## 1T-HfS2 (space group P-3m1)
SevenNet-l3i5+D3(BJ) (machine-learned potential) results
G_H: 29.43 GPa
polycrystalline Young's modulus (Hill): 72.76 GPa
elastic tensor component C11: 137.9 GPa
elastic tensor component C12: 33.88 GPa
elastic tensor component C13: 15.48 GPa
elastic tensor component C33: 55.06 GPa

## Sn6PdAu5 (space group P-3m1)
SevenNet-0 (machine-learned potential) results
G_H: 8.83 GPa
polycrystalline Young's modulus (Hill): 25.40 GPa
elastic tensor component C11: 76.34 GPa
elastic tensor component C12: 66.47 GPa
elastic tensor component C13: 62.44 GPa
elastic tensor component C33: 95.30 GPa

## WPtO4 (space group Cmmm)
SevenNet-0 (machine-learned potential) results
remark: doubtful: it relaxed to a cell whose proportions differ from the given one's by over 8%
G_H: 58.80 GPa
polycrystalline Young's modulus (Hill): 162.9 GPa

## Ni2CuAl3 (space group Pm)
EAM (force field) results
remark: doubtful: it relaxed to a cell whose proportions differ from the given one's by over 8%
G_H: 29.63 GPa
polycrystalline Young's modulus (Hill): 79.25 GPa

## InSc6GaN8 (space group C2/m)
SevenNet-0 (machine-learned potential) results
G_H: 103.6 GPa
polycrystalline Young's modulus (Hill): 264.3 GPa
Poisson's ratio from the Hill-averaged bulk and shear moduli: 0.275
isotropic aggregate V_P: 8.081 km/s
v_t (polycrystal): 4.501 km/s
Debye temperature Θ_D from the average sound velocity: 661.2 K

## Ge5HfN8 (space group Pm)
PET-MAD-S 1.6 (machine-learned potential) results
G_H: 37.32 GPa
polycrystalline Young's modulus (Hill): 104.1 GPa

## CuGaO2 (space group P3m1)
MACE-MPA-0 (machine-learned potential) results
G_H: 15.87 GPa
polycrystalline Young's modulus (Hill): 41.97 GPa
elastic tensor component C11: 100.8 GPa
elastic tensor component C12: 56.00 GPa
elastic tensor component C13: 15.16 GPa
elastic tensor component C33: 39.26 GPa

## ScBN2 (space group Pna21)
PET-OMAD-S (machine-learned potential) results
G_H: 69.90 GPa
polycrystalline Young's modulus (Hill): 187.9 GPa
Poisson's ratio from the Hill-averaged bulk and shear moduli: 0.344
isotropic aggregate V_P: 8.726 km/s
v_t (polycrystal): 4.257 km/s
Debye temperature Θ_D from the average sound velocity: 684.0 K

## Pb3C2Ge (space group P3m1)
PET-OMAD-S (machine-learned potential) results
G_H: 19.09 GPa
polycrystalline Young's modulus (Hill): 51.99 GPa
elastic tensor component C11: 85.72 GPa
elastic tensor component C12: 45.47 GPa
elastic tensor component C13: 52.28 GPa
elastic tensor component C33: 93.10 GPa

## hexagonal GaN
PBE results
G_H: 104.0 GPa
polycrystalline Young's modulus (Hill): 260.2 GPa
elastic tensor component C11: 327.9 GPa
elastic tensor component C12: 117.8 GPa
elastic tensor component C13: 80.89 GPa
expt.: shear modulus 121 GPa (wurtzite, single crystal, indentation), Young's modulus 323 GPa (single crystal, 298 K), C11 390 GPa (single crystal, 300 K), C12 145 GPa (wurtzite), C13 106 GPa (wurtzite)

## vacancy-ordered double perovskite PtCs2Cl6 (space group Fm-3m)
PBE results
G_H: 8.80 GPa
polycrystalline Young's modulus (Hill): 22.48 GPa
elastic tensor component C11: 26.40 GPa
elastic tensor component C12: 12.06 GPa
elastic tensor component C44: 10.09 GPa

## Sn3S5Se (space group P3m1)
PET-OMat-S+D3(BJ) (machine-learned potential) results
G_H: 18.77 GPa
polycrystalline Young's modulus (Hill): 48.17 GPa
elastic tensor component C11: 124.7 GPa
elastic tensor component C12: 37.88 GPa
elastic tensor component C13: 18.69 GPa
elastic tensor component C33: 27.72 GPa

## Al6P5As (space group C222)
GFN1-xTB (tight binding) results
G_H: 36.49 GPa
polycrystalline Young's modulus (Hill): 93.15 GPa
Poisson's ratio from the Hill-averaged bulk and shear moduli: 0.277
theoretical Vickers hardness (H_v, empirical model): 5.509 GPa
isotropic aggregate V_P: 6.837 km/s
v_t (polycrystal): 3.800 km/s

## AlGaP2 (space group P-4m2)
GFN1-xTB (tight binding) results
G_H: 37.38 GPa
polycrystalline Young's modulus (Hill): 95.14 GPa
elastic tensor component C11: 126.2 GPa
elastic tensor component C12: 31.21 GPa
elastic tensor component C13: 52.17 GPa
elastic tensor component C33: 104.2 GPa

## Ti2LaNaO6 (space group Fm-3m), at 12 GPa
r2SCAN results
G_H: 130.2 GPa
polycrystalline Young's modulus (Hill): 332.8 GPa
elastic tensor component C11: 459.5 GPa
elastic tensor component C12: 145.0 GPa
elastic tensor component C44: 114.8 GPa

## WNi2CoO6 (space group R3)
SevenNet-l3i5 (machine-learned potential) results
G_H: 59.94 GPa
polycrystalline Young's modulus (Hill): 157.0 GPa
elastic tensor component C11: 240.9 GPa
elastic tensor component C12: 105.1 GPa
elastic tensor component C13: 89.80 GPa
elastic tensor component C33: 195.7 GPa

## V4C3N (space group Pm-3m)
PET-OMat-S (machine-learned potential) results
G_H: 196.4 GPa
polycrystalline Young's modulus (Hill): 478.2 GPa
elastic tensor component C11: 586.5 GPa
elastic tensor component C12: 129.5 GPa
elastic tensor component C44: 177.6 GPa

## ZrSe2 (space group P-3m1)
PBE+D3(BJ) results
G_H: 26.68 GPa
polycrystalline Young's modulus (Hill): 64.04 GPa
elastic tensor component C11: 110.6 GPa
elastic tensor component C12: 22.21 GPa
elastic tensor component C13: 8.79 GPa
elastic tensor component C33: 48.74 GPa

## InAl5P6 (space group P31m)
PET-OMAD-S (machine-learned potential) results
G_H: 38.48 GPa
polycrystalline Young's modulus (Hill): 99.32 GPa
elastic tensor component C11: 133.8 GPa
elastic tensor component C12: 58.23 GPa
elastic tensor component C13: 42.77 GPa
elastic tensor component C33: 156.4 GPa

## GaInS3 (space group P63/mmc)
MACE-MPA-0 (machine-learned potential) results
G_H: 27.68 GPa
polycrystalline Young's modulus (Hill): 74.34 GPa
elastic tensor component C11: 112.0 GPa
elastic tensor component C12: 77.89 GPa
elastic tensor component C13: 45.94 GPa
elastic tensor component C33: 146.7 GPa

## Al3Co3TaTi (space group P-4m2)
PET-OMat-S (machine-learned potential) results
G_H: 58.26 GPa
polycrystalline Young's modulus (Hill): 154.6 GPa
elastic tensor component C11: 186.9 GPa
elastic tensor component C12: 128.5 GPa
elastic tensor component C13: 124.2 GPa
elastic tensor component C33: 209.6 GPa

## CuAl3 (space group P4/mmm)
EAM (force field) results
G_H: 34.74 GPa
polycrystalline Young's modulus (Hill): 92.92 GPa
energy per atom referenced to the P-3m1 structure: -16.54 meV per atom
Poisson's ratio from the Hill-averaged bulk and shear moduli: 0.338
isotropic aggregate V_P: 6.058 km/s
v_t (polycrystal): 3.000 km/s

## GdMg (space group Pm-3m), on the lattice of MgSc
MACE-MPA-0 (machine-learned potential) results
G_H: 38.75 GPa
polycrystalline Young's modulus (Hill): 98.66 GPa
elastic tensor component C11: 95.38 GPa
elastic tensor component C12: 61.04 GPa
elastic tensor component C44: 66.21 GPa
Poisson's ratio from the Hill-averaged bulk and shear moduli: 0.273

## SiC (space group P-6m2)
PBE results
G_H: 157.9 GPa
polycrystalline Young's modulus (Hill): 371.8 GPa
elastic tensor component C11: 463.0 GPa
elastic tensor component C12: 83.04 GPa
elastic tensor component C13: 29.91 GPa
expt.: SiC (phase not stated): shear modulus 165 GPa; SiC (α, P63mc): Young's modulus 440 GPa (particles)